formula, symmetry, case, observed, functional, remark, result
Sc2InAlGaN5, C2/m, -, -, LDA, doubtful: it includes the strain energy of another functional's geometry, heat of formation -1.30 eV per atom
MoRuK2O6, "P4/mmm, tetragonal", "neutral hydrogen at an interstitial site (H_i), 30-atom supercell, referenced to the pure elements", -, r2SCAN, -, formation energy -0.19 eV
AlScO3 (11-20), "R3c, rhombohedral", slab thickness = 10.1 Å, -, SevenNet-l3i5 (machine-learned potential), -, specific surface energy 1.44 J m-2
NiCoRuSi6, "Imm2, orthorhombic", -, -, PET-OMat-S (machine-learned potential), -, shear modulus (VRH average) 43.43 GPa; Young's modulus (Voigt–Reuss–Hill average) 119.7 GPa; ν_VRH 0.378; longitudinal sound velocity vl (polycrystalline) 6.545 km/s; polycrystalline shear wave velocity 2.899 km/s; Debye temperature from elastic constants 405.9 K
hexagonal Li3P (11-20), -, slab thickness = 4.2 Å, -, PBE, -, mean nearest-neighbour (NN) spacing 2.421 Å; film thickness t from the outermost nuclear positions 2.551 Å; shortest interatomic distance 2.358 Å
FeMnCl4, "C2/m, monoclinic", "two-dimensional (2D) nanosheet, thickness of 2 layers", -, rev-vdW-DF2, -, total magnetic moment per atom 1.50 μ_B/atom
Cd2SnF6, "I4/mmm, tetragonal", -, -, SevenNet-l3i5 (machine-learned potential), -, heat of formation -2.24 eV per atom
ZnMgO2 (11-20), "P3m1, trigonal", slab thickness = 4.9 Å, "ZnMgO2 (alloy, P63mc): band gap = 4.5 eV (film)", PBE0@PBE, -, calculated smallest direct gap 4.643 eV
TiWSi2 (010), "P-6m2, hexagonal", slab thickness = 8.9 Å, -, PBE, -, specific surface energy 2.08 J m-2
Nb2Ta2BC (10-10), "P-3m1, trigonal", slab thickness = 10.8 Å, -, rev-vdW-DF2, -, workfunction 3.65 eV
Sn2GeSe6, "C2/m, monoclinic", "two-dimensional (2D) nanosheet, thickness of 2 layers", -, r2SCAN+D3(BJ), -, mean nearest-neighbour (NN) spacing 2.630 Å; thickness between the outermost atoms 9.434 Å; average spacing between neighboring layers 6.204 Å
FeSi-type CoSi (001), -, slab thickness = 4.4 Å, -, PET-OMAD-S (machine-learned potential), -, specific surface energy 2.22 J m-2